Calculated properties

r²SCAN run on CrISe (P42/mmc) finished: conduction-band density of states effective mass = 0.51 m0, smallest principal value of the conduction-band effective mass tensor = 0.06 m0, effective electron mass m_n* in the direction of largest mass = 4.50 m0, interband spacing to the next-higher band at the electron band edge = 0.19 eV, hole DOS mass = 1.34 m0, smallest principal effective mass of holes = 0.10 m0
isotropic Eliashberg theory in PBEsol run on La2LiPb (Fm-3m) finished: isotropic Eliashberg T_c = 0.2 K
PBEsol run on Ac3LaNi2Pd2 (Pmm2) finished: logarithmically averaged phonon energy ħω_log = 7.6 meV, intrinsic London penetration depth = 57 nm, superconducting coherence length in the clean limit = 963 nm, product λ⟨ω²⟩ of EPC constant and mean square phonon frequency = 39 meV²
PBE+D3 run on YSbI6 (P312) finished: formation energy from the elements = -0.87 eV/atom
r2SCAN, for the best-conducting or the mean polarisation run on Li5NaSn2 (R3m) (remark: above a zero of ε1 at 1.11 eV that is too damped to count) finished: lowest plasmon excitation energy (polarization-averaged or polarized along the best-conducting direction) = 11.72 eV
r2SCAN+rVV10 run on ClH (Cmc21) finished: atomic volume = 18.0 Å³/atom; vs lab value: volume = 19.77 Å³/atom (diffraction)
r²SCAN run on GaH2Na2Zn (P4mm) finished: formation energy from the elements = -0.08 eV/atom
r²SCAN run on NaP2SbSe6 (R3) finished: formation energy from the elements = -0.41 eV/atom
r²SCAN run on Mo5Nb (P-3m1) finished: atomic volume = 16.0 Å³/atom
r2SCAN+rVV10 run on RhTiZr (I4mm) finished: D_calc = 7.84 g/cc, E_compound − E_competing phases = 80 meV atom⁻¹, cohesion energy = 6.16 eV/atom, DOS at E_F = 0.61 per eV per atom
PBEsol run on InRh3SbSn (P-6m2) finished: intrinsic resistivity at 300 K = 8.7 μΩ-cm
r²SCAN run on Ca4CuH12Rh3 (Im-3m) finished: atomic volume = 9.6 Å³/atom
vdW-DF3-opt2 run on BaCa7Br8F8 (Cmm2) finished: magnetic moment = 0.00 μ_B/atom
r2SCAN, from the optical spectrum run on AuGa4Pt (P4/mmm) finished: plasma frequency of the conduction electrons = 7.71 eV
r²SCAN run on GeS2Sr (P21) finished: mean refractive index change per unit pressure = 40.08 10⁻³ per GPa, maximum stress-optic coefficient = 34.66 per TPa, maximum acousto-optic figure of merit M_2 for longitudinal waves = 113.74 10⁻¹⁵ s³/kg, maximum Brillouin figure of merit n⁷p²/(ρv) = 5538.4 10⁻⁹ m² s/kg
r2SCAN+rVV10 run on As9Sb3Sn2Tc6 (C2) finished: magnetic moment = 0.00 μ_B/atom
r²SCAN run on MgO5Si2 (P2/c) finished: D_calc = 2.30 g/cc, E_compound − E_competing phases = 46 meV atom⁻¹, cohesion energy = 6.16 eV/atom
r2SCAN with independent particles and HSE06's gap, where absorption reaches 1 per μm run on α-OSn (remark: by direct transitions alone, 2.11 eV above the indirect gap) finished: E(α = 1 μm⁻¹) = 2.72 eV
HSE06 run on GeLi4O6Ti (Cm) finished: calculated E_g = 5.96 eV
r²SCAN run on LiORb (Pnma) finished: ion-clamped dielectric constant (r²SCAN) = 2.95
a calculation of effective masses (r2SCAN on HSE06's structure, without spin-orbit coupling) run on GaAlSb2 (I-42d) finished: direction-averaged hole mass = 0.33 m0, conduction-band density of states effective mass = 0.65 m0, smallest principal value of the conduction-band effective mass tensor = 0.17 m0, effective electron mass m_n* in the direction of largest mass = 0.18 m0, interband spacing to the next-higher band at the electron band edge = 0.00 eV, hole DOS mass = 0.94 m0
r²SCAN run on Mg2O6SbSc (R3) finished: D_calc = 4.69 g/cc, E_compound − E_competing phases = 16 meV atom⁻¹, cohesion energy = 5.44 eV/atom
r²SCAN run on B4ScTi (P6/mmm) finished: D_calc = 4.08 g/cc, E_compound − E_competing phases = 0 meV atom⁻¹, cohesion energy = 6.57 eV/atom, DOS at E_F = 0.25 per eV per atom
HSE06 run on Ga4SbAs2P (I-42m) finished: calculated min. direct gap = 1.26 eV, D_calc = 5.11 g/cc, E_compound − E_competing phases = 24 meV atom⁻¹